First-principles data

r²SCAN+SOC run on RbIrS2 (P-3m1) finished: cell volume per atom = 21.5 A^3/atom
DFT (r2SCAN) run on W2Nb (Cmmm, No. 65) finished: cell volume per atom = 16.5 A^3/atom
PET-OMat-S (machine-learned potential) run on HfPbGe2O8 (P2/m) finished: cell volume per atom = 11.7 A^3/atom
SevenNet-0 (machine-learned potential) run on YSn (Cmcm, No. 63) finished: cell volume per atom = 28.1 A^3/atom
r²SCAN+SOC run on CaZn (Cmcm) finished: cell volume per atom = 26.1 A^3/atom
PBEsol+D3(BJ) run on Li2TlGaTe4 (I-4, No. 82) finished: cell volume per atom = 29.8 A^3/atom
DFT (r2SCAN) run on ZnHfN2 (R-3m, No. 166) finished: cell volume per atom = 11.1 A^3/atom
MACE-MPA-0 (machine-learned potential) run on TiNbGaAl (Pmmm) finished: cell volume per atom = 16.1 A^3/atom
EAM (force field) run on L12 Ni3Al, biaxial ε∥ = +1.2%, (110) plane finished: cell volume per atom = 11.2 A^3/atom
WC run on Cd2Hg3ZnS6 (Cm) finished: cell volume per atom = 24.6 A^3/atom
PET-OMat-S (machine-learned potential) run on NiO2F (C2221, No. 20) finished: cell volume per atom = 10.7 A^3/atom
PET-OMAD-S (machine-learned potential) run on Cd6ZnS2Se5 (R3m, No. 160) finished: cell volume per atom = 26.3 A^3/atom
DFT-PBEsol run on CaAg2Sn (P4/mmm) finished: cell volume per atom = 21.4 A^3/atom
SCAN+rVV10 run on In5GaP6 (P-4m2, No. 115) (remark: doubtful: the cell isn't fully relaxed) finished: cell volume per atom = 24.4 A^3/atom
r²SCAN+SOC run on galena (PbS) (Fm-3m), -0.5% uniaxial strain along [110] finished: cell volume per atom = 26.3 A^3/atom; vs observed: unstrained PbS (Fm-3m): volume 25.91 Å³/atom (150 K, diffraction)
HSE06+D3 run on PdSe2Br6 (P-1, No. 2), under 4 GPa pressure finished: cell volume per atom = 26.0 A^3/atom